[GFN1-xTB (tight binding)] SnBi2Se4 in F222: volume = 25.5 Å³ per atom
[PBE+D3(BJ)] Cd₃In in Immm, orthorhombic, -0.8% strain applied along the [100] axis: volume = 23.3 Å³ per atom
[LDA] potassium hexachloromolybdate(IV) in Fm-3m, cubic: volume = 23.4 Å³ per atom [experiment: volume = 26.55 Å³/atom (diffraction)]
[r2SCAN] Ru₃Pt in Imm2, orthorhombic, biaxial ε_∥ = +0.75%, (001) plane: volume = 14.1 Å³ per atom
[PBE] copper indium oxide in P4mm, tetragonal, P = 12 GPa: volume = 11.3 Å³ per atom [experiment: CuInO2 (R-3m) at ambient pressure: volume = 13.60 Å³/atom (diffraction)]
[LDA] Chevrel-phase Mo₆PbS₈: volume = 17.9 Å³ per atom [experiment: volume = 18.63 Å³/atom (diffraction)]
[PBEsol] K2HgAs in P63/mmc: volume = 30.5 Å³ per atom
[GFN1-xTB (tight binding)] NiSi2 in Fm-3m, at 8 GPa: volume = 14.0 Å³ per atom [experiment: NiSi2 (Fm-3m) at ambient pressure: volume = 13.17 Å³/atom (diffraction)]
[PW91] WSO₆ in P4mm, tetragonal: volume = 12.9 Å³ per atom
[LDA] L12 AuCu3 in Pm-3m: volume = 12.3 Å³ per atom [experiment: volume = 13.08 Å³/atom (diffraction)]
[SevenNet-l3i5 (machine-learned potential)] WNbCrN₃ in R32, rhombohedral: volume = 10.0 Å³ per atom
[MACE-MPA-0 (machine-learned potential)] AuCuSn2 in Imm2, -1.5% uniaxial strain along [010]: volume = 21.6 Å³ per atom
[PET-OMat-S (machine-learned potential)] CoRuAl₂ in P4/mmm, tetragonal: volume = 12.7 Å³ per atom
[LDA] copper monoiodide in P4/nmm, tetragonal, -2% strain applied along the [110] axis: volume = 24.5 Å³ per atom [experiment: unstrained CuI (F-43m): volume = 27.74 Å³/atom (diffraction)]
[r2SCAN] Ba2AlNbO6 in P4/mmm: volume = 12.9 Å³ per atom
[PBE] HfSn₃O₈ in Pmmm, orthorhombic: volume = 12.9 Å³ per atom